Calculated properties

When a surface Hf atom (bonded to 6 O, and to I of the adsorbate; 3.2 Å below the adsorbate-free surface's top heavy atom) beside reacted HI (split into I (on Hf) and H (on O)) on a-HfO$_2$ functionalized with OH at 6.7 groups/nm² (at a coverage of 0.84/nm²) is calculated with r²SCAN on r²SCAN+rVV10 geometries (remark: one small patch, and a learned potential made the glass; other products may be lower), the Bader charge on Hf in the ground state is 2.60 e and the final-state Bader charge of Hf, including the core-hole charge is 2.69 e.
We ran PBEsol (partly with r²SCAN force constants) + T-matrix and Boltzmann transport on a Nb-for-Ga substitution in beta-gallium oxide (octahedrally coordinated Ga site, q = +2, defect density 1e20 cm⁻³, without phonon-carrier scattering, orientation-averaged) (remark: the same calculation in r2SCAN missed its lab check on dopants that give free carriers) and found that its LTC at 300 K with the defect modelled solely by its mass difference ΔM is 16.8 W/(m·K).
When MoCl5 adsorbed on a full inhibitor layer of bis(dimethylamino)dimethylsilane (bound by SiMe2(NMe2)2 + H* → SiC4H12N* + C2H7N; 2.3 per nm²), less one molecule per cell, on hydroxylated ($\bar{1}$11) surface of monoclinic ZrO$_2$, with 4.5 bridging OH groups per nm² (1.33 nm² supercell, gas pressure 10 Pa) is calculated with transition-state theory on ωB97M-V//r²SCAN+rVV10 (remark: not checked against measurements; with estimated vibrations), the base-10 logarithm of the equilibrium fractional coverage of the intact adsorbate at 400 °C, without reactions is 0.0.
When a substitutional Au dopant in Si (silicon) (charge 0, spin 1/2, about C1 symmetry, nucleus: Si with 4 Si at 2.35 to 2.36 Å, 7.79 Å from the atom with the most spin) is calculated with HSE06 (remark: not the lowest state that a search found; the ground state is unsure), the Voronoi spin population of the atom is 0.031 electrons, the s-projected spin magnetization within the atom's PAW sphere is 0.002 electrons, the site-projected net spin of p character (PAW sphere) is 0.012 electrons and the integrated d spin density inside the atomic PAW sphere is 0.001 electrons.
We ran r²SCAN on r²SCAN+rVV10 geometries on a surface Ru atom (bonded to H and 9 Ru, and to B of the adsorbate; level with the adsorbate-free surface's top heavy atom; one of 3 alike) beside intact adsorbed BH3 on clean Ru(0001) surface (at a coverage of 0.99/nm²) and found that its Bader charge on Ru in the ground state is 0.01 e and its final-state Bader charge of Ru, including the core-hole charge is -0.28 e.
When an O atom (bonded to 1 In, 1 Ga and 1 Zn; 2.75 Å from the defect) at interstitial H (charge -1; as H on metal; nearest metals Ga at 1.5 Å, Zn at 2.5 Å, In at 2.6 Å, Zn at 2.9 Å and In at 3.3 Å) in a-InGaZnO$_4$ (cooling rate 270 K/ps) is calculated with HSE06 on r²SCAN geometries (remark: such values missed their lab check; a learned potential made the glass; usually not the lowest form at this charge), the ¹⁷O quadrupole coupling constant (C_Q) is -6.06 MHz.
We ran ωB97M-V//ωB97X-D3(BJ) on the gas-phase dissociative ionization e⁻ + IrCp(CO)(NH3) → IrCp(NH3)⁺ + CO + 2 e⁻ (remark: not checked against measurements; far from the other functionals) and found that its 0 K thermochemical limit for the reaction is 8.32 eV.
When an individual molybdenum atom adsorbed on the (111) surface of copper under an equibiaxial compressive strain of 3% is calculated with PBEsol (remark: not checked against measurements), the E$_d$ (hopping, easiest direction) is 0.016 eV.
When wurtzite AlN alloyed with Sc at 50% of cation sites, with Sc filling contiguous (0001) planes in turn (Al$_{24}$Sc$_{24}$N$_{48}$ supercell, zero stress) is calculated with LDA, the unit-cell dimension a is 3.278 angstrom and the c-axis lattice parameter is 5.127 angstrom.
When the gas-phase dissociative ionization e⁻ + Cu(acac)(OH2) → Cu(acac) + H2O⁺ + 2 e⁻ (acac: acetylacetonato) is calculated with PBE0-D3(BJ)//ωB97X-D3(BJ) (remark: not checked against measurements), the 0 K thermochemical limit for the reaction is 13.07 eV.
When polar orthorhombic (Pca21) ZrO2 with Ti on 6.25% of the cation sites ((111) film at 0% biaxial strain, one quasi-random Zr30Ti2O64 cell) is calculated with PBEsol (remark: not checked against measurements), the ⟨ε^S⟩, static relative permittivity is 29.0, the static dielectric constant perpendicular to the film plane at constant strain is 28.5, the ε$_∞$ (mean) is 5.65, the clamped static relative permittivity along a (long axis) is 24.3, the κ along b (static, fixed strain) is 31.9 and the ε$_{33}$^S (static, polar axis c) is 30.6.
We ran transition-state theory on r²SCAN+rVV10 on the reaction Hf(NO3)4 → HfN4O12* (with its ring open) at a full inhibitor layer of aniline (bound by aniline → C6H6N* + ½ H2; 2.0 per nm²) on clean W(110) surface (1.48 nm² supercell, gas pressure 10 Pa) (remark: not checked against measurements; from a constrained structure, not a true saddle; other bonds change too; with estimated vibrations) and found that its decadic logarithm of the reverse reaction rate constant, k in s⁻¹, at 250 °C is -48.9.
We ran ωB97M-V//ωB97X-D3(BJ) on gaseous Si(NMe2)(OMe)3 (name: (dimethylamino)trimethoxysilane) and found that its cation relaxation energy (E$_{relaxed}$ − E$_{neutral}$ geometry) is -0.69 eV.
We ran LDA on rescaled PBEsol geometries on the (855) surface of Mo in Im-3m (unreconstructed, vicinal to (211)) (remark: not checked against measurements) and found that its surface energy σ is 3.47 J m-2. Measurements on Mo (Im-3m) find a mean surface energy of 3 J/m².
When one triplet O2 molecule in bond-switch-generated a-SiO$_2$ of normal density is calculated with rev-vdW-DF2 on r²SCAN+rVV10 geometries (remark: the same calculation in r2SCAN+rVV10 missed its lab check on average over such films; the glass is a bond-switching model; the search can miss sites where the gas takes an electron or reacts), the median permeation barrier over 5 cells (highest point on the lowest-barrier path through the glass, relative to the free gas) is 0.57 eV.
When solid CH3BCl5NSi (SMILES CN(B(Cl)Cl)[Si](Cl)(Cl)Cl) (molecular crystal, space group P21/m, Z = 2 in the primitive cell) is calculated with rev-vdW-DF2 (remark: this method missed its lab check on differences between like compounds), the zero-point contribution to ΔH$_{sub}$ is -1.9 kJ mol⁻¹.